Computed values

MgPb (Pmma, #51), (0 0 1) slab, slab thickness = 21.4 Å by DFT (LDA) → near-Fermi-level density of states (DOS, window half-width ≈ 0.2 eV) 0.410 states/eV per atom
CNbTa (P3m1, #156), Cr substitutional on Nb, substituted fraction x = 1/9 by DFT (r2SCAN) (remark: doubtful: it includes the strain energy of another functional's geometry) → substitution energy 1.79 eV
WS2 (P63/mmc), sheet, 1 layer by rev-vdW-DF2 → electron affinity χ 3.96 eV [expt.: WS2 (R3m): electron affinity 3.62 eV (film, 1 layer, inverse photoemission with UPS)]
CN2Ti2V (P3m1, #156), neutral Ti-site vacancy (next to 6 N), periodic cell with 24 atoms by DFT (PBE) → near-Fermi-level density of states (DOS, window half-width ≈ 0.4 eV) 0.348 states/eV per atom
hcp Ti, (0001) slab, slab thickness = 11.5 Å by DFT (PBEsol) → WF 4.55 eV [expt.: work function 4.45 eV ((0001) face)]
fcc Ni by DFT (PBEsol) → net magnetization 0.63 μB/atom [expt.: saturation moment per atom 0.61 μB (fcc, 0 K)]
CdCl8Mg2Zn (P-1, #2) by optB86b-vdW (remark: doubtful: it includes the strain energy of another functional's geometry) → MgCdCl4–MgZnCl4 mixing energy (C2/m endmembers as reference) 4.440 meV atom⁻¹
ordered NiGe0.5Si0.5 (P21/m, #11) by r²SCAN+rVV10 (remark: doubtful: it includes the strain energy of another functional's geometry) → enthalpy of formation -0.38 eV per atom
GaAlAsSb (P3m1), (11-20) surface, 8.4 Å film by WC → theoretical band-gap energy 1.21 eV
MgO6PV (Cm, #8) by DFT (PBEsol) → theoretical band-gap energy 2.18 eV
Hf3Se5Te (P3m1, #156), neutral Se interstitial, periodic cell with 36 atoms by PBE+D3(BJ) → near-Fermi-level density of states (DOS, window half-width ≈ 0.4 eV) 0.240 states/eV per atom
PbS3SeSn3 (P4/mmm, #123) by DFT (PBEsol) (remark: doubtful: the cell and its end members may not have kept one structure) → Sn3PbSe4–Sn3PbS4 mixing energy (Pm-3m endmembers as reference) 12.32 meV atom⁻¹